First-principles data

Crystal, Space group, System, measured, Functional, Remark, Result
double perovskite Sr2YOsO6, -, -, -, DFT-HSE06, -, computed minimum direct energy gap 2.41 eV
LiPdAu2O4, C2/m, -, -, DFT-r2SCAN, -, K_0 122 GPa
GaGe2Sb, I-42d, interstitial Cl atom (Cl_i), -, r²SCAN+rVV10, -, relaxation volume of one Cl interstitial 33.6 Å³; ΔM_tot of the cell on adding one Cl atom 0.00 Bohr magnetons
Cd3TeO6, R-3, -, -, DFT-HSE06, -, net magnetization 0.0 Bohr magnetons per atom
CdIn2GeN4, I-42m, -, -, HSE06+D3, -, computed minimum direct energy gap 1.30 eV; computed band gap in the presence of spin-orbit coupling 1.30 eV; density ρ 7.04 g/cm3; decomposition energy (negative if stable) 35 meV/atom
beta-SnS, Cmcm, interstitial Al atom (Al_i), -, a hydrogen-like model (on r²SCAN+rVV10's band mass), a hydrogen-like estimate, depth of the donor charge transition level from the CBM 0.00 eV
LaCo3Si2(011), Imma, treated as non-magnetic, -, DFT-r2SCAN, -, workfunction 2.8 eV
As2Te2Se, R-3m, -, -, DFT-HSE06, -, computed minimum direct energy gap 0.90 eV
AlSbTe, Pnma, -, -, r²SCAN+rVV10, -, average volume per atom 31 Å³ per atom
hexagonal YInO3(11-20), P63cm, -, -, band alignment in G0W0 (on r²SCAN's bands), -, "G₀W₀ ionisation potential (IP) 7.20 eV; electron affinity χ at the G_0W_0 level 3.17 eV; E_CBM − E(H⁺/H₂) at pH 7 (G0W0, vacuum energy scale) 0.85 eV; E(O2/H2O) − E_VBM (G0W0, pH 7) 1.95 eV; limiting overpotential available for splitting neutral water at the most stable facet from one-shot GW 0.85 eV"
BTe, P63/mmc, -, -, optB86b-vdW, -, computed band-gap energy 1.0 eV
TaV3C2(013), Imma, -, -, r²SCAN+rVV10, -, workfunction 4.5 eV
scheelite CaWO4, -, -, -, DFT-r2SCAN, -, fixed-lattice temperature coefficient of the bandgap dE_g/dT around 300 K using r2SCAN phonons -1.023 meV/K
Cu24Ta7PSe32, P-43m, -, -, HSEsol, -, average volume per atom 23 Å³ per atom
InPO4·H2O, P-1, -, -, DFT-r2SCAN, -, ε_STH − ε_VBM 2.51 eV; hole self-trapping energy 1.07 eV
ScNi2In, Fm-3m, "(331) surface, no spin", -, DFT-r2SCAN, -, workfunction 3.7 eV
PbSi26C27, F-43m, -, -, r²SCANh, -, computed band-gap energy 2.2 eV
body-centered tetragonal Pa, -, -, volume 24.94 Å³/atom (diffraction), DFT-r2SCAN, -, average volume per atom 24 Å³ per atom
Sr7PbRh8Te8O48, P1, -, -, DFT-r2SCAN, the magnetic order is undecided, net magnetization 0.0 Bohr magnetons per atom
Pd4GaGe3(101), Pm, -, -, DFT-r2SCAN, -, surface energy γ 1.3 J m⁻²
LaY7Cr8Te8O48(01-11), P-1, -, -, r²SCAN+U, may be polar, surface energy γ 1.3 J m⁻²
Hf5Te4, I4/m, -, -, r²SCAN+rVV10, -, average volume per atom 24 Å³ per atom
Ti5Sb3, P63/mcm, -, -, r²SCAN+rVV10, -, density ρ 6.68 g/cm3; decomposition energy (negative if stable) 16 meV/atom; cohesive energy 4.69 eV atom⁻¹; D(E_F) 0.68 per eV per atom
Cd4ZnSe5, R3m, -, -, HSE06 with spin-orbit coupling, -, difference between the direct and fundamental band gaps (HSE06+SOC) 0.00 eV; E_g(HSE06) − E_g(HSE06+SOC) 0.14 eV